Computed values

We ran G0W0 from HSE06 with spin-orbit coupling on rhombohedral antimony arsenide (SbAs) (R-3m) (start: HSE06) and found that its energy margin of the class assignment at the G0W0 level is 0.87 eV, its E_inv (G0W0, negative for inverted bands) is -0.87 eV and its lasting inversion energy from one-shot GW is -0.87 eV.
We ran r²SCAN on CdGa2Te4 (P-421m) and found that its atomic volume is 32.6 Å³/atom. Measurements on CdGa2Te4 (I-4) find a volume of 31.32 Å³/atom (diffraction).
When tetragonal Ba2HfO4 (I4/mmm) is calculated with r²SCAN, the atomic volume is 16.7 Å³/atom.
When tetragonal LiB3O2N2 (P-4m2) is calculated with r²SCAN, the bulk modulus K is 254 GPa.
We ran r2SCAN+U on rhombohedral Ba4Mo2TcO12 (R-3m) and found that its maximum local magnetic moment is 1.59 μ_B, its μ_0M_s is 0.00 T and its FM stabilisation energy against the most favourable competing order is -46 meV per magnetic atom.
When monoclinic K2VO(SeO4)2 (Cc) is calculated with r2SCAN+U+rVV10, the atomic volume is 15.1 Å³/atom.
When YIn2N3 (P3m1) is calculated with r²SCAN, the atomic volume is 15.2 Å³/atom.
We ran r²SCAN on cubic Fe7Sn (Im-3m) and found that its shear elastic modulus is 68 GPa and its Young's modulus E is 178 GPa.